First-principles data

GGA-PBEsol run on Sr₂ZrAu₃Sb₄ (P-4m2, #115), lattice parameters set to Sr₂ZrPd₃Sb₄ values finished: density of states within about 0.2 eV of the Fermi energy = 0.484 states/eV per atom, G_Hill = 15.46 GPa, VRH Young's modulus = 44.13 GPa, elastic tensor component C11 = 105.0 GPa, elastic tensor component C12 = 93.70 GPa, elastic tensor component C13 = 97.55 GPa
GGA-PBEsol run on Zr₃VO (Cmcm, #63), spins antiparallel between neighbouring (001) planes finished: density of states within about 0.2 eV of the Fermi energy = 1.081 states/eV per atom, highest spin magnetic moment among all atomic sites = 0.849 μB, relative energy vs. FM start = 13.85 meV per V atom
GW (G0W0 from PBEsol) run on Nb (niobium) finished: density of states within about 0.2 eV of the Fermi energy = 1.538 states/eV per atom, Fermi-surface average of v_F = 5.455 10⁵ m/s
WC run on BaVCoP₂ (I-4m2, #119), pressure: 1.5 GPa finished: density of states within about 0.2 eV of the Fermi energy = 0.893 states/eV per atom, spin polarisation near the Fermi level = 36.01 %, highest spin magnetic moment among all atomic sites = 0.628 μB
r²SCAN run on NiAgCuAl (Pmmm, #47), (001) plane strained biaxially by +2% finished: density of states within about 0.2 eV of the Fermi energy = 0.411 states/eV per atom, Fermi-surface average of v_F = 6.125 10⁵ m/s, direction-averaged in-plane stress σ_ip (positive for tension) = 3.746 GPa
rev-vdW-DF2 run on ZrTaGa₄ (P6/mmm, #191), lattice parameters set to ZrScGa₄ values finished: density of states within about 0.2 eV of the Fermi energy = 0.800 states/eV per atom
DFT-LDA run on L10 FeNi (P4/mmm) finished: density of states within about 0.2 eV of the Fermi energy = 0.658 states/eV per atom, Fermi-surface average of v_F = 4.368 10⁵ m/s, spin polarisation near the Fermi level = -28.24 %, highest spin magnetic moment among all atomic sites = 2.495 μB [measured: FeNi (alloy, Fm-3m): ordered moment = 2.6 μB (for Fe, neutron diffuse scattering)]
DFT-LDA run on Sc₃S₂ (R-3m, #166) finished: density of states within about 0.2 eV of the Fermi energy = 0.986 states/eV per atom
r²SCAN run on Mn₅Ga (Cmmm, #65), (001) plane strained biaxially by -0.5% (remark: doubtful) finished: density of states within about 0.2 eV of the Fermi energy = 0.838 states/eV per atom, spin polarisation near the Fermi level = 25.14 %, highest spin magnetic moment among all atomic sites = 3.081 μB
DFT-LDA run on Pd2Se3 (R-3m) finished: density of states within about 0.2 eV of the Fermi energy = 0.353 states/eV per atom
r²SCAN run on V4W3 (R-3m) finished: density of states within about 0.2 eV of the Fermi energy = 0.995 states/eV per atom
LDA+U+SOC run on Ba2FePbO6 (Fm-3m), at 9 GPa (remark: not the ground state) finished: density of states within about 0.2 eV of the Fermi energy = 0.120 states/eV per atom, highest spin magnetic moment among all atomic sites = 3.575 μB, highest atom-resolved orbital moment m_L in absolute value = 0.015 μB
GGA-PBEsol run on ordered SrZn₁.₅Cd₂.₅ (P-4m2, #115), lattice parameters set to Sr₂Zn₃Al₅ values (remark: doubtful) finished: density of states within about 0.2 eV of the Fermi energy = 0.486 states/eV per atom
LDA (VWN) run on TlAlPAs (I4₁md, #109) finished: density of states within about 0.2 eV of the Fermi energy = 0.406 states/eV per atom
r²SCAN+D3(BJ) run on SnTe₂ (tin ditelluride) (P-3m1, #164) finished: density of states within about 0.2 eV of the Fermi energy = 0.508 states/eV per atom, Fermi-surface average of v_F = 8.200 10⁵ m/s
DFT-LDA run on Nb3Ir (Pm-3n) finished: density of states within about 0.2 eV of the Fermi energy = 0.692 states/eV per atom
r²SCAN run on Rh₈Fe (I4/mmm, #139) finished: density of states within about 0.2 eV of the Fermi energy = 1.191 states/eV per atom, spin polarisation near the Fermi level = 20.74 %, highest spin magnetic moment among all atomic sites = 3.153 μB
GGA-PBEsol run on MgAuSb (P63/mmc) finished: density of states within about 0.2 eV of the Fermi energy = 0.321 states/eV per atom
r²SCAN run on PtAu₅ (P-62m, #189), -2% strain applied along the [1-100] axis finished: density of states within about 0.2 eV of the Fermi energy = 0.309 states/eV per atom, applied uniaxial stress (σ > 0 for tension) = -3.335 GPa
HISS run on Co₃NiAl₆ (Amm2, #38), lattice parameters set to Ru₃NiAl₆ values finished: density of states within about 0.2 eV of the Fermi energy = 0.146 states/eV per atom, spin polarisation near the Fermi level = 18.65 %, highest spin magnetic moment among all atomic sites = 1.604 μB
HSE run on Mn₄SnC₂As (P-6m2, #187), lattice parameters set to Mn₄GeC₂As values finished: density of states within about 0.2 eV of the Fermi energy = 0.398 states/eV per atom, spin polarisation near the Fermi level = 10.37 %, highest spin magnetic moment among all atomic sites = 3.622 μB
vdW-DF run on NiGeS3 (P-31m) (remark: doubtful) finished: density of states within about 0.2 eV of the Fermi energy = 0.529 states/eV per atom
rMS-RPBEl run on PtAg7 (Fm-3m) finished: density of states within about 0.2 eV of the Fermi energy = 0.234 states/eV per atom
r²SCAN run on LaRuPb (P4/nmm, #129), lattice parameters set to LaRuGe values finished: density of states within about 0.2 eV of the Fermi energy = 0.910 states/eV per atom
SCAN run on Ru3CoAl4 (Cmmm) finished: density of states within about 0.2 eV of the Fermi energy = 0.630 states/eV per atom
vdW-DF3-opt1 run on Rh₂NiCuAl₄ (Amm2, #38) finished: density of states within about 0.2 eV of the Fermi energy = 0.383 states/eV per atom
r²SCAN run on MgAu₂Ga (Fm-3m, #225), +2.4% (001) biaxial strain, out-of-plane dimension fixed finished: density of states within about 0.2 eV of the Fermi energy = 0.284 states/eV per atom, Fermi-surface average of v_F = 11.20 10⁵ m/s, direction-averaged in-plane stress σ_ip (positive for tension) = 3.987 GPa
HSE run on Fe₂Si (diiron silicide) (P-3m1, #164), -0.8% strain applied along the [0001] axis finished: density of states within about 0.2 eV of the Fermi energy = 0.327 states/eV per atom, spin polarisation near the Fermi level = -19.54 %, highest spin magnetic moment among all atomic sites = 2.964 μB
HSE run on NiFe₃O₆ (Cmmm, #65) finished: density of states within about 0.2 eV of the Fermi energy = 0.087 states/eV per atom, spin polarisation near the Fermi level = -56.07 %, highest spin magnetic moment among all atomic sites = 4.117 μB
GGA-PBEsol run on MoCu (Pmma, #51) finished: density of states within about 0.2 eV of the Fermi energy = 0.738 states/eV per atom, Fermi-surface average of v_F = 3.775 10⁵ m/s
vdW-DF-C09 run on VRh₃ (Pm-3m, #221), (001) plane strained biaxially by +1.6% (remark: doubtful: the average over energy may be far from the value at the Fermi level itself, and can even change the other way) finished: density of states within about 0.2 eV of the Fermi energy = 0.619 states/eV per atom
DFT-LDA run on TiPd3 (Pmmn) finished: density of states within about 0.2 eV of the Fermi energy = 0.510 states/eV per atom